Simulation summary

According to hybrid DFT (HSE06), rhombohedral KZn₂BO₃Cl₂ in R32 has a calculated band gap Eg of 5.5 eV. In the lab, it shows an optical gap of 6.42 eV (UV absorption edge).